{"compound": "RuNiSi2 (ruthenium nickel silicide)", "space_group": "P21, #4", "method": "SevenNet-l3i5 (machine-learned potential)", "softest optical mode frequency at q = 0 (negative if unstable) [1/cm]": 106.2}
{"compound": "Sc4HfZrSi2O14", "space_group": "Cm, #8", "method": "GGA-PBE", "CBM effective mass [m0]": 2.30}
{"compound": "GaB3P4", "space_group": "Amm2, #38", "system": "Imm2 ordering", "method": "PET-OMat-S (machine-learned potential)", "E_form [eV per atom]": -0.20}
{"compound": "intermetallic PdAuAgBi", "space_group": "R-3m, #166", "system": "external pressure of 5 GPa", "method": "r²SCAN", "DOS near EF (about ±0.2 eV) [states/eV per atom]": 0.291}
{"compound": "FeTi2S2Se2", "space_group": "C2/m", "system": "at 5 GPa", "method": "RPBE", "DOS near EF (about ±0.2 eV) [states/eV per atom]": 0.505}
{"compound": "Ta2WS6", "space_group": "Cm", "system": "+2% biaxial strain in the (001) plane", "method": "r²SCAN+rVV10", "DOS near EF (about ±0.2 eV) [states/eV per atom]": 0.520}
{"compound": "NbZrO4 (niobium zirconium oxide)", "space_group": "Pc, #7", "method": "GGA-PBE", "DOS near EF (about ±0.4 eV) [states/eV per atom]": 0.439}
{"compound": "cubic perovskite PbSnO3", "space_group": "Pm-3m", "system": "at 5 GPa", "method": "rVV10", "Hill-averaged Poisson ratio": 0.281, "polycrystalline longitudinal elastic wave velocity vl [km/s]": 5.679, "polycrystalline shear wave velocity [km/s]": 3.133, "Debye characteristic temperature from elastic data [K]": 434.2}
{"compound": "HfSiC2", "space_group": "P-4m2, #115", "method": "PET-OMat-S (machine-learned potential)", "softest optical mode frequency at q = 0 (negative if unstable) [1/cm]": 201.1}
{"compound": "GeSi2", "space_group": "C2/m, #12", "system": "uniaxial strain ε = +2.4% along [100]", "method": "GGA-PBEsol", "calculated minimum direct band gap [eV]": 0.864}
{"compound": "CsMgBi", "space_group": "P4/nmm", "method": "GW (G0W0 from PBE)", "calculated minimum direct band gap [eV]": 1.080}
{"compound": "Y2CdS4 (yttrium cadmium sulfide)", "space_group": "Fd-3m, #227", "system": "external pressure of 1.5 GPa", "method": "LDA", "V/N [Å³/atom]": 23.6}
{"compound": "Ni4MnCu3", "space_group": "I4/mmm", "method": "MACE-MPA-0 (machine-learned potential)", "softest optical mode frequency at q = 0 (negative if unstable) [1/cm]": 103.4}
{"compound": "Hf3Zr2CN4", "space_group": "R3m, #160", "method": "GGA-PBE", "remark": "doubtful: it includes the strain energy of another functional's geometry", "E_form [eV per atom]": -1.73}
{"compound": "CrNiAs (chromium nickel arsenide)", "space_group": "P-62m, #189", "system": "uniaxial strain ε = -0.75% along [11-20]", "method": "LDA", "V/N [Å³/atom]": 11.9, "experiment": "unstrained CrNiAs (P-62m): volume = 13.09 Å³/atom (diffraction)"}
{"compound": "Na4FeO3 (sodium iron oxide)", "space_group": "Cc, #9", "system": "FM", "method": "mBJ", "calculated energy gap [eV]": 2.78}